DFT results

With MACE-MPA-0 (machine-learned potential), we obtain for HfTiO4 in I-4m2 (+0.8% biaxial strain in the (001) plane) a lowest Γ-point phonon frequency excluding acoustic modes (imaginary reported as negative) of -170.2 cm⁻¹.
With EAM (force field), we obtain for TiW2 in P-3m1 a volume per atom of 16.6 A^3/atom.
With DFT-PBEsol, we obtain for NaLaZr2O6 in P4/mmm a volume per atom of 13.7 A^3/atom.
With DFT-PBE, we obtain for BaGe in Cmcm (+2% uniaxial strain along [001]) an electronic DOS g(EF) of 0.304 states/eV per atom and a uniaxial stress σ (positive in tension) of 1.006 GPa.
Calculations on BaSrCaMgGe2O8 in P3m1 with MACE-MPA-0 (machine-learned potential) yield a lowest Γ-point phonon frequency excluding acoustic modes (imaginary reported as negative) of -167.1 cm⁻¹.
Calculations on Sc2AlN3 in P-3m1 (P3m1 order with 17% unlike pairs) with DFT (r2SCAN) yield a theoretical bandgap of 0.56 eV.
With EAM (force field), we obtain for tetrataenite (NiFe) (-4.5% biaxial strain in the (001) plane) a volume per atom of 10.0 A^3/atom. Experimentally, unstrained NiFe (P4/mmm) has a volume of 11.49 Å³/atom (diffraction).
Calculations on TiO2 in P3121 with HSEsol yield a theoretical lowest direct bandgap of 5.057 eV. As measured, TiO2 (anatase, I41/amd) has a smallest direct gap of 3.98 eV (experiment quoted from earlier work).
Calculations on Co2GaAl2 in P3m1 with DFT-PBE yield a theoretical bandgap of 0.00 eV.
Calculations on IrCo3GeSi3 in R3 (at 5 GPa) with DFT-PBE (remark: without LO-TO splitting) yield a top zone-centre optical mode of 406 cm⁻¹.
Calculations on Si4GeC3 in P-43m (+3% biaxial strain in the (001) plane) with DFT-PBE (remark: doubtful) yield a density of states within about 0.2 eV of the Fermi energy of 0.113 states/eV per atom.
Calculations on V2Al in P42/mnm (-3.6% biaxial strain in the (001) plane) with DFT (r2SCAN) yield a volume per atom of 13.2 A^3/atom.
Calculations on WMoN2 in Pmm2 (-1.2% uniaxial strain along [001]) with DFT-PBEsol yield a volume per atom of 10.0 A^3/atom.
With DFT (r2SCAN), we obtain for Sr2ZrTiO6 in P4/mmm (at 15 GPa) (remark: doubtful) a hole eff. mass (directional harmonic avg.) of 1.288 m_e.
Calculations on Ni2AsSb in P-6m2 (at 2 GPa) with DFT-PBE yield a volume strain εV of -1.584 %.
With SCAN, we obtain for GaBPSb in Pmm2 a density of states within about 0.2 eV of the Fermi energy of 0.298 states/eV per atom and a Fermi velocity averaged over the Fermi surface of 8.267 10⁵ m/s.
With DFT-PBEsol, we obtain for TlPbI3 in Cmcm (+1.5% shear strain between [001] and [100]) a theoretical lowest direct bandgap of 2.069 eV. When unstrained TlPbI3 (Cmcm) is measured, the band gap is 2.25 eV (single crystal).
Calculations on Hf2TiNb3N6 in P3m1 (+1.5% uniaxial strain along [11-20]) with DFT (LDA) yield a mean lateral strain ε_lat of -0.466 %.
Calculations on MgLu2O4 in I4/mmm with DFT-PBE yield a hole eff. mass (directional harmonic avg.) of 1.314 m_e.
With PBE+U, we obtain for CdZnSSe in P3m1 a theoretical lowest direct bandgap of 1.254 eV. In the lab, Cd0.5Zn0.5S0.5Se0.5 (wurtzite, P63mc) shows a band gap of 2.43 eV (film, 300 K, optical transmission).
Calculations on GeSi3O8 in Immm (+6.75% shear strain between [010] and [100]) with DFT-PBEsol yield a lowest Γ-point phonon frequency excluding acoustic modes (imaginary reported as negative) of 193.6 cm⁻¹.
Calculations on EuBi3 in P4/mmm with DFT (r2SCAN) yield a volume per atom of 31.2 A^3/atom.
Calculations on In3As2Sb in Imm2 with PET-OMat-S (machine-learned potential) yield a volume per atom of 31.8 A^3/atom.
Calculations on SnGeSi2O8 in P1 (+1.5% uniaxial strain along [001], other dimensions held) with DFT-PBEsol (remark: doubtful) yield a hole eff. mass (directional harmonic avg.) of 5.280 m_e.
Calculations on Li3Cu4NbO8 in C2/m (+2.4% uniaxial strain along [001]) with DFT-PBEsol yield a longest O bond length in the first coordination shell of 2.227 Å and a mean lateral strain ε_lat of -0.755 %.
Calculations on Zn4SeTe3 in P-4m2 with DFT (r2SCAN) yield an E_form of -0.62 eV atom⁻¹.
Calculations on Al2Pb in P-3m1 with EAM (force field) yield a lowest Γ-point phonon frequency excluding acoustic modes (imaginary reported as negative) of 58.06 cm⁻¹.
With DFT (r2SCAN), we obtain for TaTi4C5 in I4/mmm (+1.6% biaxial strain in the (100) plane) a density of states within about 0.2 eV of the Fermi energy of 0.200 states/eV per atom.
Calculations on NbWSe3Te in P3m1 with optB88-vdW (remark: doubtful: it includes the strain energy of another functional's geometry) yield an E_form of -0.54 eV atom⁻¹.
Calculations on Nb4VSe8 in P63/mmc with DFT (r2SCAN) yield a density of states within about 0.4 eV of the Fermi energy of 0.354 states/eV per atom, a spin polarization near EF of 16.39 % and a highest spin moment of any atom of 1.904 μB.
With PBE+U, we obtain for Rb2Co3ZrF12 in R-3m a net magnetization of 0.17 Bohr magnetons per atom.
With r2SCAN+D3(BJ), we obtain for InGa3Te4 in P3m1 an electron band mass of 0.35 m_e.